DFT results

* ZrS$_2$ (zirconium(IV) sulfide) (R$\bar{3}$m), under 0.5 GPa pressure: HSE06+D3(BJ) cell volume per atom 21.6 Å³ per atom
* RbBaSb (P6$_3$/mmc): DFT (LDA) cell volume per atom 38.0 Å³ per atom
* TaMo4 (I4/m), +3.6% biaxial strain in the (001) plane: DFT-PBEsol cell volume per atom 16.5 Å³ per atom
* Ti2TaGe2Si4 (C222): optPBE-vdW cell volume per atom 15.2 Å³ per atom
* beta-HgS (F-43m), +1% biaxial strain in the (001) plane: WC cell volume per atom 25.2 Å³ per atom; vs experiment: unstrained HgS (F-43m): volume 25.05 Å³/atom (diffraction)
* AgCu$_3$ (Cmmm): rSCAN cell volume per atom 13.0 Å³ per atom
* NbO (niobium monoxide) (Pm$\bar{3}$m): WC cell volume per atom 12.3 Å³ per atom; vs experiment: volume 12.44 Å³/atom (diffraction)
* La3Zn3Si2Ge (R32): DFT (LDA) cell volume per atom 21.5 Å³ per atom